Within r²SCAN+rVV10, monoclinic ordered Cs0.5Rb1.5AgBi (Pm, no. 6) is found to have an atomic volume of 39.5 Å³ per atom.

TaW (Cm) was studied in DFT (r2SCAN), where its atomic volume equals 16.8 Å³ per atom.

orthorhombic Ba2 Cd1 Te3 (Pnma, no. 62) was studied in r²SCAN+rVV10, where its atomic volume equals 37.4 Å³ per atom. Measurements on it find a volume of 37.20 Å³/atom (293 K, diffraction).

Within r²SCAN+rVV10, orthorhombic C8H4IMnO3 (P2_12_12_1, no. 19) is found to have an atomic volume of 13.2 Å³ per atom.

Within DFT (r2SCAN), tetragonal Ni2 Ti1 Y1 (P4/mmm, no. 123) is found to have an atomic volume of 16.0 Å³ per atom.

rhombohedral Ag1 Cl6 In1 Li2 (R3, no. 146) was studied in DFT (r2SCAN), where its atomic volume equals 21.8 Å³ per atom.

Tl4Ru2OCl10 (I4/mmm) was studied in r²SCAN+rVV10, where its atomic volume equals 25.3 Å³ per atom.

Ca2Rh2Ga3 (C2/m) was studied in DFT (r2SCAN), where its atomic volume equals 19.4 Å³ per atom.

Within r²SCAN+rVV10, LaCmCl6 (P-6) is found to have an atomic volume of 25.4 Å³ per atom.

monoclinic As1 Bi1 Ru1 (P2_1/c, no. 14) was studied in DFT (r2SCAN), where its atomic volume equals 21.2 Å³ per atom.

Within DFT (r2SCAN), orthorhombic Ga2 La5 Pt1 (Pbam, no. 55) is found to have an atomic volume of 30.1 Å³ per atom.

Within DFT (r2SCAN), tetragonal Al4 Ir1 Pd3 (P4/mmm, no. 123) is found to have an atomic volume of 14.0 Å³ per atom.

Zr2RhAu3 (P4mm) was studied in DFT (r2SCAN), where its atomic volume equals 18.1 Å³ per atom.

Na2Eu2Ti3O10 (I4/mmm) was studied in DFT (r2SCAN), where its atomic volume equals 12.1 Å³ per atom.

Within DFT (r2SCAN), monoclinic Ag1 Cs1 F6 K1 (C2, no. 5) is found to have an atomic volume of 22.6 Å³ per atom.

Within DFT (r2SCAN), tetragonal Au3 Pd12 Zn1 (P4/mmm, no. 123) is found to have an atomic volume of 15.3 Å³ per atom.